Lu2SbBi (space group R-3m) by revPBE+D3(BJ) => calculated band-gap energy 0.00 eV
galena (PbS) (space group Fm-3m) by GW (G₀W₀@PBE) => calculated band-gap energy 0.63 eV [observed: band gap = 0.4 eV (galena)]
Ge2Si5C5 (space group P3m1) by GFN1-xTB (tight binding) (remark: doubtful: it relaxed to a cell whose proportions differ from the given one's by over 8%) => calculated band-gap energy 0.00 eV
MoReS2Te2 (space group P3m1), (0001) biaxial strain, ε = +2% by PBE+D3(BJ) => calculated band-gap energy 0.00 eV
AuLi2Ge (space group F-43m) by PBE+D3(BJ) => calculated band-gap energy 0.00 eV
In3GaSe2S2 (space group P3m1), +3% biaxial strain in the (0001) plane by SCAN => calculated band-gap energy 0.21 eV
Pt4S2Se3Te3 (space group P3m1) by DFT-LDA => calculated band-gap energy 0.00 eV
Pb2TiSnO6 (space group P4/mmm) by HSE06 hybrid DFT => calculated band-gap energy 3.08 eV
Ga2Zn2CdO6 (space group R3m), lattice parameters set to CdZn2In2O6 values by DFT (PBEsol) (remark: doubtful: the gap is so narrow that the bands may be crossed or inverted) => calculated band-gap energy 0.07 eV
ScPb2NbO6 (space group Pmm2), +1.6% uniaxial strain along [010] by HSE03 (remark: doubtful: the step to a band edge, which was taken from another method's bands, may not hold here) => calculated band-gap energy 3.29 eV [observed: unstrained ScPb2NbO6 (alloy, Pm-3m): band gap = 3.2 eV (optical absorption edge)]
cubic InN by HSE06 hybrid DFT => calculated band-gap energy 0.52 eV [observed: band gap = 0.61 eV (zincblende, direct)]
Sc2YN3 (space group Cmcm), ε_[010] = -1.5%, uniaxial by HSE06 hybrid DFT => calculated band-gap energy 1.54 eV
AlCu2Co (space group P2/m) by revTPSS => calculated band-gap energy 0.00 eV
MgCo2O3 (space group Cmc21) by DFT (PBE) (remark: doubtful: so small a gap may close between the k-points) => calculated band-gap energy 0.05 eV
Sr2GaSbO6 (space group P4/mmm), on the lattice of Ba2GaSbO6 by r2SCAN meta-GGA => calculated band-gap energy 0.72 eV [observed: unstrained Sr2GaSbO6 (I4/m): band gap = 3.52 eV (powder, 295 K, diffuse reflectance)]
Bi2Sb2Se3Te3 (space group Pm), (001) biaxial strain, ε = -1% by PBE+D3(BJ) (remark: doubtful: the gap is so narrow that the bands may be crossed or inverted) => calculated band-gap energy 0.13 eV